Computed values

Calculations on In2AlAsSb2 (space group P3m1) (+3% biaxial strain in the (0001) plane, other dimensions held) with r2SCAN+rVV10 (remark: doubtful: the gap is so narrow that the bands may be crossed or inverted) yield a calculated smallest direct gap of 0.023 eV.

Calculations on tetragonal BaO2 (space group I4/mmm) (+2% uniaxial strain along [100], other dimensions held) with HSE06 yield a calculated smallest direct gap of 3.697 eV.

With revPBE, we obtain for hexagonal Hg3AsSe4I (space group P6_3mc) (shear strain of +3.38% between the [1-100] and [11-20] directions) a calculated smallest direct gap of 1.227 eV.

With PBE+SOC, we obtain for Pb2Hg2SSe3 (space group Pm) a calculated smallest direct gap of 0.463 eV.

With HSE06, we obtain for trigonal In2CS (space group P3m1) ((0001) plane strained biaxially by +2%, remaining dimensions unchanged) a calculated smallest direct gap of 0.404 eV.

With GW (G₀W₀@PBE), we obtain for macedonite (PbTiO3) (under biaxial strain of +1.5% in the (100) plane) a calculated smallest direct gap of 3.943 eV.

With mBJ, we obtain for trigonal Ge3N4 (space group P31c) a calculated smallest direct gap of 3.792 eV.

With HSE06, we obtain for monoclinic Sc3InGa2N6 (space group C2) (lattice parameters set to Sc3InAl2N6 values) a calculated smallest direct gap of 2.925 eV.

With PBE0@PBE, we obtain for CuPt-ordered Ga0.5Al0.5As a calculated smallest direct gap of 2.224 eV.

Calculations on CdZnSeTe (space group P3m1) (+2.25% biaxial strain in the (11-20) plane) with LDA yield a calculated smallest direct gap of 0.454 eV.

With HSE06, we obtain for B20 OsSi a calculated smallest direct gap of 1.196 eV. Experimentally, OsSi (P213) has a band gap of 0.34 eV (cubic).

Calculations on r-BN with LDA yield a calculated smallest direct gap of 4.527 eV. Experiment gives BN (hexagonal (layered), P63/mmc) a smallest direct gap of 6.42 eV (film, 300 K, photocurrent excitation spectroscopy).

With PBE, we obtain for BaSrTi2O6 (space group Amm2) (-1.5% uniaxial strain along [010]) a calculated smallest direct gap of 2.416 eV. In the lab, BaSrTi2O6 (alloy, Pm-3m) shows a smallest direct gap of 3.96 eV (film, optical transmittance).

Calculations on cubic Be4TeO7 (space group F-43m) (under biaxial strain of -1% in the (111) plane) with HSE06@PBE yield a calculated smallest direct gap of 3.403 eV.

With HSE06@PBE, we obtain for tetragonal WO3 (space group P4/nmm) (under biaxial strain of -1.6% in the (001) plane) a calculated smallest direct gap of 2.249 eV. In experiments on unstrained WO3 (P21/c), the smallest direct gap is 3.5 eV (direct optical gap, photoelectrochemical).

With HSE06@PBE, we obtain for an atomically thin sheet of ordered In0.5Ga0.5S a calculated smallest direct gap of 3.052 eV.